Computed values

Formula, Space group, Case, Theory, Remark, Result, experiment
Y2C electride, -, "(11-20)-oriented surface, film 3.6 angstroms in thickness", DFT-PBE, -, work function 2.64 eV, "Y2C (R-3m): work function = 2.9 eV (polycrystal, photoelectron spectroscopy)"
W2SSe3, P3m1, "neutral sulfur-site vacancy (V_{S}), cell size N_atoms = 24", PBE+D3(BJ), -, calculated widest gap near the Fermi level 0.442 eV; calculated gap between filled and empty levels 0.442 eV, -
GeBi2Te4, R-3m, -, r2SCAN+rVV10, -, lattice constant a 4.337 Å; lattice constant c 42.02 Å; density 7.285 g/cm³; mean distance to the nearest neighbour 3.030 Å; mean spacing of the layers 14.01 Å, "a = 4.28, c = 39.2 Å (diffraction), density = 7.54 g/cm³ (hexagonal)"
Li11Mg, P-6m2, "neutral magnesium-site vacancy (V_{Mg}), cell size N_atoms = 48", DFT-PBE, -, density of states within about 0.4 eV of the Fermi level 0.445 states/eV per atom, -
MgCdZn2O4, R3m, -, DFT-PBEsol, -, formation energy -1.64 eV per atom, -
ZrPtS2Te2, Pm, "sheet, 2L", rev-vdW-DF2, -, density of states within about 0.2 eV of the Fermi level 0.268 states/eV per atom, -
RuO2, P4_2/mnm, -, SevenNet-l3i5 (machine-learned potential), -, formation energy -0.99 eV per atom, "formation enthalpy = -305 kJ/mol (tetragonal, 298 K)"
InBPAs, P3m1, "(11-20)-oriented surface, film 3.7 angstroms in thickness", DFT (r2SCAN), doubtful: it includes the strain energy of another functional's geometry, surface energy 0.28 J/m², -
YSc2N3, C2/m, "(010) surface, 4.9 Å film", DFT-PBE, -, mean distance to the nearest neighbour 2.211 Å; distance between the film's outermost nuclei 3.305 Å; shortest distance between two atoms 2.170 Å, -
PdNiSi2, Pmmn, -, DFT-PBEsol, -, formation energy -0.53 eV per atom, -
GaAl5N6, R3, "neutral aluminum-site vacancy (V_{Al}) (site 1 of 3), 48-atom supercell, elemental reference states", DFT-PBE, -, formation energy 9.02 eV, -
Pb4SnSeTe4, Imm2, "(100) surface, 9.1 Å film", DFT-PBE, -, electron affinity 3.84 eV, -